DFT results

(100)-oriented BaCuPS4 surface (space group I-4), film 13.5 angstroms in thickness
functional: AM05
ionization energy: 4.78 eV

Ca2CdI6 (space group P-31m), isolated sheet, 1 monolayer
functional: DFT (LDA)
ionization energy: 6.85 eV

(010)-oriented Ag2TlAsS4 surface (space group I222), film 10.2 angstroms in thickness
functional: DFT (PBEsol)
ionization energy: 5.24 eV

(010)-oriented Cs2Al2P2S surface (space group C2/m), film 9.9 angstroms in thickness
functional: hybrid DFT (HSE06)
ionization energy: 4.05 eV

copper germanium sulfide (Cu2GeS3) (space group Imm2), (100) surface, film 9.4 angstroms in thickness
functional: DFT (r2SCAN)
ionization energy: 5.29 eV

MgCd4S5 (space group I-4m2), (100) surface, 8.2 Å film
functional: DFT (r2SCAN)
ionization energy: 6.31 eV

strontium titanate (SrTiO3) (space group R-3), (11-20) surface, film 5.4 angstroms in thickness
functional: DFT (r2SCAN)
ionization energy: 6.03 eV
experiment: SrTiO3 (cubic perovskite, Pm-3m): ionisation energy = 7.5 eV ((001) face, photoelectron spectroscopy)

Ba2CoB2O6 (space group C2/m), (100) surface, 4.2 Å film
functional: DFT (r2SCAN)
remark: not the ground state
ionization energy: 3.02 eV

lead selenide (PbSe) (space group P6_3/mmc), (10-10) surface, film 14.6 angstroms in thickness
functional: hybrid DFT (HSE06)
ionization energy: 4.86 eV

(100)-oriented HgTl4S2 surface (space group P-1), film 11.6 angstroms in thickness
functional: vdW-DF-C09
ionization energy: 4.34 eV

(010)-oriented SrCaHgP2 surface (space group Cmc2_1), film 8.3 angstroms in thickness
functional: hybrid DFT (HSE06)
ionization energy: 2.86 eV

K3NbO2S2 (space group Fmm2), (110) surface, 13.7 Å film
functional: DFT (PBEsol)
ionization energy: 5.29 eV